IrRh3Cu (Cm) by PET-OMat-S (machine-learned potential) → B0 236 GPa
ZnCd2HgSe4 (Cm) by PBEsol → B0 53 GPa
Cs2RbGaF6 (C2/m) by PET-MAD-S 1.6+D3(BJ) (machine-learned potential) → B0 41 GPa
BeZn3S4 (Amm2) by SevenNet-0 (machine-learned potential) → B0 75 GPa
MgSrPdAg (R3m) by PBEsol → B0 44 GPa
TaB2 (P63/mmc) by PET-OMat-S (machine-learned potential) → B0 266 GPa; vs measured: TaB2 (AlB2-type hexagonal, P6/mmm): bulk modulus 336.3 GPa (powder, equation of state from high-pressure X-ray diffraction)
TaTi4Al5 (P4/mmm) by PBEsol → B0 129 GPa
Cu2CdGeSeS3 (P1) by PBEsol → B0 75 GPa